First-principles data

VMo$_{2}$WS$_{8}$ (Cm, no. 8), W$_\text{Mo}$[0] (site 1 of 2), 24-atom cell, from the pure elements by SevenNet-l3i5 (machine-learned potential) (remark: doubtful: it includes the strain energy of another functional's geometry) → energy of formation 0.07 eV
Ca$_{4}$PSbO(100) surface (I4mm, no. 107), 11.3 Å film by DFT (LDA) → WF 2.64 eV
RuPb2 (P42/mnm) by DFT-PBEsol → cell length a 6.743 Å, lattice parameter c 3.371 Å, theoretical density 11.17 g/cc, mean nearest-neighbor separation 2.659 Å, shortest interatomic distance 2.659 Å
GaAl3PSb3 (Cm) by DFT-HSE06 → calculated direct band gap 1.147 eV
NbVO$_{4}$ (Cmmm, no. 65) by PBEsol+U → magnetic moment per atom 0.32 Bohr magnetons per atom
SmSI-type HfNCl, V$_\text{Hf}$[0], under +1.6% of biaxial strain in the (0001) plane (on the ordered crystal's own axes), 24-atom cell by PBE+D3(BJ) → net magnetic moment of the simulation cell (spin only) 2 Bohr magnetons, maximum local spin moment 0.416 Bohr magnetons
Ga$_{5}$InTe$_{5}$Se (Cm, no. 8) by HSE06@PBE → calculated direct band gap 0.998 eV
KLaC2O6 (Pmn21) by DFT-PBE (remark: doubtful: it includes the strain energy of another functional's geometry) → ΔH$_{f}$ -2.19 eV/atom
Ru$_{2}$PAs(010) surface (Pmc2$_{1}$, no. 26), 12.9 Å film by DFT-PBEsol → density of states N(E) averaged over approximately E$_{F}$ ± 0.2 eV 0.519 states/eV per atom
InBi$_{2}$SbTe$_{6}$, V$_\text{Te}$[0] (next to 1 Bi and 2 Sb) in a sheet, 20-atom cell by DFT-PBE → calculated maximum gap around the Fermi energy 0.313 eV, calculated occupied-unoccupied gap 0.173 eV
SnGe(110) surface (F-43m, no. 216), 4.3 Å film, hydrogen-capped by DFT-PBEsol → electron affinity 3.39 eV
Sb$_{2}$Se$_{3}$ (Pnma, no. 62), sheet, 1 layer by SevenNet-0+D3(BJ) (machine-learned potential) → energy of cleavage 0.53 J/m²
beta-Nb$_{2}$N by DFT-PBEsol → mean atomic volume 13.2 Å^3/atom
β-GaSe, sheet, 2 layers by PBE+rVV10L → calculated direct band gap 1.525 eV [observed: bulk GaSe (P63/mmc): smallest direct gap = 1.97 eV (powder, diffuse reflectance)]
Al3V3N8 (R3), Sn substituting for Al, 1 in 6 by rSCAN → maximum local spin moment 0.253 Bohr magnetons
Zn$_{4}$MgO$_{5}$ (R3m, no. 160), Ga$_\text{Zn}$ (site 4 of 4), 25% Ga by DFT-PBEsol → calculated occupied-unoccupied gap 0.000 eV
Sb2Te3 (R-3m) by PBE+D3(BJ) → mean atomic volume 31.4 Å^3/atom [observed: volume = 31.24 Å³/atom (diffraction)]
Ta2NbP3 (P-62m), (10-10) surface, 4.9 Å film by DFT-r2SCAN → WF 4.40 eV
6H-ZnS(10-10) surface (P6$_{3}$mc, no. 186), 7.8 Å film by DFT-r2SCAN → surface energy per unit area 0.89 J/m²
Ti$_{8}$C$_{5}$ (R-3m, no. 166), V$_\text{C}$[0] (site 3 of 3), 26-atom cell by DFT-PBEsol → average outward movement of the atoms coordinating the defect site 0.059 Å, maximum host-atom displacement 0.068 Å
TiBiAlRuO6 (R3) by DFT-PBE → theoretical density 6.984 g/cc, mean nearest-neighbor separation 1.964 Å, cell length a 5.140 Å, lattice parameter c 14.99 Å, average distance between Ru and its 6 nearest neighbours 2.167 Å, average distance between Al and its 6 nearest neighbours 1.934 Å
Cd$_{2}$PdPt (C2/m, no. 12), Cd$_\text{Pt}$[0], 36-atom cell by DFT-PBE → average outward movement of the atoms coordinating the defect site 0.025 Å, maximum host-atom displacement 0.118 Å
SnGeHf$_{2}$O$_{6}$, sheet by DFT-r2SCAN → cell length a 5.324 Å, vertical distance between the top and bottom atoms 4.248 Å
KS (P-62m, no. 189), Br$_\text{S}$ (site 2 of 2), 8.33% Br by DFT-PBE (remark: doubtful: the moment doesn't fit the electron count, so bands are partly filled on this k-mesh) → net magnetic moment of the simulation cell (spin only) 0.805 Bohr magnetons, maximum local spin moment 0.222 Bohr magnetons
Bi$_{2}$Sb$_{2}$Se$_{3}$STe$_{2}$ (Pm, no. 6) by PBE+D3(BJ) (remark: doubtful) → hole effective mass (harmonic mean over directions) 0.170 m₀
BaSeS$_{3}$(001) surface (P2$_{1}$/m, no. 11), 6.8 Å film by r2SCAN+D3(BJ) → ionization potential 5.19 eV
Si$_{4}$CGe$_{3}$(010) surface (Cm, no. 8), 5.5 Å film by r2SCAN+D3(BJ)-ATM → density of states N(E) averaged over approximately E$_{F}$ ± 0.2 eV 0.271 states/eV per atom
Al$_{2}$Ga$_{2}$InAs$_{5}$ (R3m, no. 160) by PET-OMAD-S (machine-learned potential) → lowest optical phonon frequency at Γ (imaginary shown as negative) 35.98 cm⁻¹
α-Bi by DFT-PBE → cell length a 4.590 Å, lattice parameter c 12.11 Å, theoretical density 9.425 g/cc, mean nearest-neighbor separation 3.110 Å, shortest interatomic distance 3.110 Å [observed: a = 4.546 Å (rhombohedral), density = 9.79 g/cm³ (trigonal, single crystal, 295 K)]
hexagonal GaMn$_{3}$(0001) surface (P6$_{3}$/mmc, no. 194), 6.3 Å film by DFT-PBE (remark: not the ground state; doubtful: the cells may be in different spin or electronic states, so their differences needn't come from the stated change) → magnetic moment per atom 0.82 Bohr magnetons per atom
LuLaN$_{2}$(110) surface (P4/mmm, no. 123), 12.4 Å film by DFT-PBEsol (remark: doubtful: it includes the strain energy of another functional's geometry) → surface energy per unit area 0.62 J/m²
VRuO$_{4}$(010) surface (Cmmm, no. 65), 13.1 Å film by DFT-r2SCAN → WF 6.33 eV